Calculated properties

According to DFT-r2SCAN, Ba2AgO3 (Immm) (no spin) has an E_f of -2.04 eV atom⁻¹. At the DFT-r2SCAN level, PtTi4N3 (R-3m) shows an E_f of -1.66 eV atom⁻¹. According to DFT-PBEsol, Zr2FeN (P6_3/mmc) has an E_f of -0.82 eV atom⁻¹. At the DFT-r2SCAN level, Fe3Rh4 (R-3) shows an E_f of -0.17 eV atom⁻¹. According to DFT-r2SCAN, ScNbMo2 (Fm-3m) has an E_f of 0.17 eV atom⁻¹. According to DFT-r2SCAN, Au2IrO3 (Pmn21) has an E_f of -0.47 eV atom⁻¹. According to r²SCAN+U, Cu3Mo2O9 (P-1) has an E_f of -1.45 eV atom⁻¹. At the r²SCAN+U level, MnInO2(BO3) (P2_1/c) shows an E_f of -2.14 eV atom⁻¹. According to DFT-r2SCAN, TaFeAl2 (P4/nmm) has an E_f of -0.16 eV atom⁻¹. At the DFT-r2SCAN level, Hf3WN6 (I2_12_12_1) shows an E_f of -1.47 eV atom⁻¹. At the DFT-r2SCAN level, Ba2NiCoN2 (C2/m) shows an E_f of -0.54 eV atom⁻¹. In experiments on RuSb2 (Pnnm), the formation enthalpy is -50.39 kJ/mol (powder, high-temperature direct synthesis calorimetry). According to r²SCAN+rVV10, RuSb2 (Pa-3) has an E_f of 0.04 eV atom⁻¹. At the DFT-r2SCAN level, Hf3VPd4Sn4 (P-43m) shows an E_f of -0.61 eV atom⁻¹. According to DFT-r2SCAN, ScGa3O3 (C2/m) has an E_f of -2.03 eV atom⁻¹. According to DFT-HSE06, CaCuO2 (P4/mmm) has an E_f of -1.84 eV atom⁻¹. According to DFT-r2SCAN, W3TcSi8 (P4/mmm) has an E_f of -0.34 eV atom⁻¹. According to DFT-r2SCAN, CoSn4 (Ccce) has an E_f of 0.09 eV atom⁻¹. According to DFT-r2SCAN, Ga5Ge2Bi (C2/m) has an E_f of 0.06 eV atom⁻¹. According to r²SCAN+U, Li10Fe6V(PO4)8 (P1) has an E_f of -2.41 eV atom⁻¹. In experiments on Ni3Si (Pm-3m), the formation enthalpy is -149 kJ/mol, or -0.386 eV/atom (298 K). According to DFT-r2SCAN, Ni3Si (Pm-3m) has an E_f of -0.44 eV atom⁻¹. At the DFT-r2SCAN level, Nb3C (C2/m) shows an E_f of -0.41 eV atom⁻¹. According to r²SCAN+rVV10, PO (P-1) has an E_f of -1.47 eV atom⁻¹. At the r²SCAN+U level, usovite-type Ba2CaCoFe2F14 shows an E_f of -3.35 eV atom⁻¹. According to r²SCAN+U, Mn(SO4)F (P-1) has an E_f of -1.89 eV atom⁻¹. According to DFT-r2SCAN, MoRu2Cu (P4/mmm) has an E_f of 0.16 eV atom⁻¹. According to r²SCAN+rVV10, YMgPTe (Pnma) has an E_f of -1.36 eV atom⁻¹. According to DFT-r2SCAN, ScNi4Si3 (Cmcm) has an E_f of -0.69 eV atom⁻¹. At the DFT-r2SCAN level, Zr2CuSi (I4_1md) shows an E_f of -0.60 eV atom⁻¹. According to DFT-r2SCAN, Gd2InGe2 (P4/mbm) has an E_f of -0.78 eV atom⁻¹. At the DFT-r2SCAN level, HfZr2C (Fddd) shows an E_f of -0.45 eV atom⁻¹. According to r²SCAN+rVV10, Sc2Si5Sb3 (R3m) (no spin) has an E_f of -0.36 eV atom⁻¹. According to DFT-r2SCAN, ScNbN2 (R3m) has an E_f of -1.76 eV atom⁻¹.